{"compound": "orthorhombic Al2SeS", "space_group": "Pmn21, No. 31", "system": "uniaxial strain ε = -1% along [001]", "method": "SCAN", "computed direct band gap [eV]": 2.001}
{"compound": "tetragonal Ba2TiSnO6", "space_group": "P4/mmm, No. 123", "system": "+1.5% biaxial strain parallel to (001)", "method": "PBEsol", "strain along the (001) plane normal [%]": -0.941}
{"compound": "B2 LaMg", "method": "r2SCAN", "volume [Å³ per atom]": 31.5, "measured": "volume = 31.17 Å³/atom (diffraction)"}
{"compound": "Pd2Si", "space_group": "P-62m", "system": "at 5 GPa", "method": "PBEsol", "lowest optical phonon frequency at Γ (imaginary shown as negative) [1/cm]": 56.62}
{"compound": "monoclinic Ta2O4Se", "space_group": "C2/m, No. 12", "system": "at 6 GPa", "method": "LDA", "volume [Å³ per atom]": 19.4}
{"compound": "orthorhombic La2FeNiGa4", "space_group": "Amm2, No. 38", "method": "PBE", "DOS within ~0.2 eV of EF [states/eV per atom]": 0.732, "spin polarisation near the Fermi level [%]": -7.29, "maximum local spin moment [μB]": 2.020}
{"compound": "MgZnO2", "space_group": "Pm", "system": "+0.5% biaxial strain in the (001) plane", "method": "rigid-ion Morse (force field)", "volume [Å³ per atom]": 9.4}
{"compound": "TiCrAlC", "space_group": "P3m1", "system": "P3m1 order with 33% unlike pairs", "method": "r2SCAN", "remark": "doubtful: it includes the strain energy of another functional's geometry", "E_f [eV/atom]": -0.42}